Computed values

CsMnCl4 (cesium manganese chloride) (R-3, No. 148) by DFT (r2SCAN) → average volume per atom 30.1 Å3/atom
LiCuS (lithium copper sulfide) (F-43m, No. 216) by DFT (r2SCAN) → average volume per atom 14.1 Å3/atom
Sr-Ca-Pd compound SrCaPd (F-43m, No. 216) by DFT (r2SCAN) → average volume per atom 31.8 Å3/atom
Rb2PbBi2 (Ibam) by DFT-PBE → average volume per atom 49.2 Å3/atom
Cs2MnBr4 (cesium manganese bromide) (Pnma, No. 62) by r²SCAN+U+rVV10 → average volume per atom 38.1 Å3/atom; vs experiment: volume 38.27 Å³/atom (diffraction)
MoO2Cl2 (C2/m) by DFT-PBE → average volume per atom 24.5 Å3/atom
La3Ti2O7 (lanthanum titanium oxide) (I4/mmm, No. 139) by DFT (r2SCAN) → average volume per atom 13.2 Å3/atom
YNi2B2 (yttrium nickel boride) (C2/c, No. 15), spin polarization neglected by DFT (r2SCAN) → average volume per atom 12.0 Å3/atom